Calculations on 2H-TaTe2 (space group P63/mmc) with r2SCAN+rVV10, from the optical spectrum yield an ωp,intra of 2.25 eV. In the lab, TaTe2 (C2/m) shows a plasma energy of 2.83 eV (in the basal plane, 300 K, ab-plane reflectance).

With the Bethe-Salpeter equation (on r2SCAN's bands), we obtain for Sn2Hg5F12 (space group P-1) a BSE binding energy of the lowest singlet exciton of 0.847 eV, an E(first bright exciton) − E(S1) of 0.000 meV, an offset above S1 of the lowest singlet exciton that is not optically dark of 0.000 meV, a first bright exciton's total oscillator strength of 3.67 per nm³, an oscillator strength of the first bright exciton along its strongest polarization direction of 11.0 per nm³ and a singlet–triplet exchange splitting of the lowest exciton of 480.1 meV.

With r2SCAN+rVV10, we obtain for WMgN2 (space group P6_3/mmc) a ΔEf of -1.14 eV atom⁻¹.

With r2SCAN+rVV10, we obtain for Rb6HCl3 (space group P3m1) a calculated density of 2.38 g cm⁻³, an energy relative to the most stable decomposition products of 31 meV/atom, an E_coh of 2.51 eV atom⁻¹ and a DOS at EF of 0.17 per eV per atom.